{"compound": "orthorhombic TiSi3O8", "space_group": "Cmmm", "method": "GW (G0W0@PBE)", "calculated smallest valence-to-conduction band gap at the same k-point [eV]": 4.073}
{"compound": "monoclinic ZrSiO4", "space_group": "P2", "method": "GGA-PBE", "calculated density [g/cm3]": 2.701, "average nearest-neighbour interatomic distance [Å]": 1.723, "unit-cell parameter a [Å]": 6.128, "b lattice parameter [Å]": 5.640, "cell parameter along the c axis [Å]": 9.781, "conventional-cell β [deg]": 90.54, "measured": "ZrSiO4 (zircon, I41/amd): density 4.7 g/cm³ (mineral)"}
{"compound": "rhombohedral ordered Sn1.5Ge1.5N4", "space_group": "R3", "method": "GGA-PBE", "average electron effective mass [m₀]": 0.12}
{"compound": "ScInGa2O6", "space_group": "Cm", "method": "WC", "remark": "doubtful", "hole effective mass m_h* harmonically averaged over directions [m₀]": 0.954}
{"compound": "hexagonal Ca2AsBr", "space_group": "P-6m2", "method": "PET-OMat-S (machine-learned potential)", "E_f [eV/atom]": -1.43}
{"compound": "hexagonal MnRuAs", "space_group": "P-62m", "system": "+1.5% biaxial strain in the (0001) plane", "method": "LAK", "atomic volume [Å³/atom]": 15.4, "measured": "unstrained MnRuAs (P-62m): volume 14.76 Å³/atom (diffraction)"}
{"compound": "antiperovskite Sc3InN", "space_group": "Pm-3m", "system": "-3% biaxial strain in the (001) plane", "method": "PET-MAD-S 1.6 (machine-learned potential)", "lowest optical-branch frequency at the BZ center (negative for an imaginary mode) [cm^-1]": 158.2}
{"compound": "3R-ScCuO2", "system": "at 6 GPa", "method": "r²SCAN", "average electron effective mass [m₀]": 0.66}